DFT results

PET-OMat-S (machine-learned potential) predicts that Mn3Co3AsP2 [P-62m] has an elastic constant C44 of 77.82 GPa.
r²SCAN gives beta-Sc an elastic constant C44 of 26.13 GPa and an isotropic Poisson ratio (VRH) of 0.384. Measurements on Sc (P63/mmc) find a Poisson's ratio of 0.279 (polycrystal, 295 K).
SevenNet-l3i5 (machine-learned potential) gives tetragonal CdO₄Sn₂Zn [P4/mmm] an elastic constant C44 of 25.82 GPa, an isotropic Poisson ratio (VRH) of 0.396, a longitudinal acoustic velocity (polycrystalline average) of 4.927 km s⁻¹, a polycrystalline transverse sound velocity of 2.044 km s⁻¹ and a Debye temperature from elastic constants of 283.2 K.
SevenNet-l3i5 (machine-learned potential) predicts that tetragonal Hf₂LaO₆Rb [P4/mmm] has an elastic constant C44 of 74.18 GPa, an isotropic Poisson ratio (VRH) of 0.269, a longitudinal acoustic velocity (polycrystalline average) of 5.991 km s⁻¹, a polycrystalline transverse sound velocity of 3.369 km s⁻¹ and a Debye temperature from elastic constants of 460.9 K.
PET-MAD-S 1.6 (machine-learned potential) gives tetragonal Mg₅S₂Se₂Te [I4mm] an elastic constant C44 of 39.67 GPa, an isotropic Poisson ratio (VRH) of 0.225, a longitudinal acoustic velocity (polycrystalline average) of 5.317 km s⁻¹, a polycrystalline transverse sound velocity of 3.168 km s⁻¹ and a Debye temperature from elastic constants of 379.5 K.
MACE-MPA-0 (machine-learned potential) gives rhombohedral O₆SiTiZn₂ [R3] an elastic constant C44 of 93.09 GPa.
revPBE+D3 gives tetragonal As₃GaIn₂ [I4̄m2] an elastic constant C44 of 37.41 GPa, an isotropic Poisson ratio (VRH) of 0.289, a hardness (Vickers, empirical estimate) of 4.230 GPa, a longitudinal acoustic velocity (polycrystalline average) of 4.230 km s⁻¹, a polycrystalline transverse sound velocity of 2.303 km s⁻¹ and a Debye temperature from elastic constants of 253.5 K.
SevenNet-0 (machine-learned potential) predicts that Ru2Co3Ni3 [P4mm] has an elastic constant C44 of 85.14 GPa, an isotropic Poisson ratio (VRH) of 0.375, a longitudinal acoustic velocity (polycrystalline average) of 5.574 km s⁻¹, a polycrystalline transverse sound velocity of 2.492 km s⁻¹ and a Debye temperature from elastic constants of 370.4 K.